Computed values

[Boltzmann equation in PET-MAD, on a structure that the potential relaxed and DFT didn't] Co4Cu13Mg3O26Pt3Rh3 (R3), temperature: 300, grain: 50: relative weight of the Wigner coherence term in κ_lat at 300 K (BTE with an ML interatomic potential) = 2.64 %, Γ_4ph/Γ_total of heat-carrying modes (300 K, BTE, ML potential) = 16.5 %, phonon mean free path at which the normalized cumulative κL reaches 0.5 (BTE with an MLFF, T = 300 K) = 217.4 nm, phonon thermal conductivity along a at 300 K from the BTE with MLIP force constants = 14.76 W/m·K, κL along b at 300 K (BTE, MLIP) = 14.76 W/m·K, c-axis lattice thermal conductivity at 300 K from the Boltzmann transport equation with a machine-learned potential = 18.08 W/m·K
[DFT (r2SCAN)] BiRbSn (Pnma): shear modulus μ = 5 GPa, modulus of elasticity = 13 GPa
[r2SCANh] rhombohedral barium titanate: heat of formation = -3.43 eV/atom [observed: BaTiO3 (P4mm): formation enthalpy -1660 kJ/mol, or -3.441 eV/atom (298 K, Barin's thermochemical tables)]
[DFT (r2SCAN)] Ag2MgGeTe4 (I-4): V/N = 32.0 A^3/atom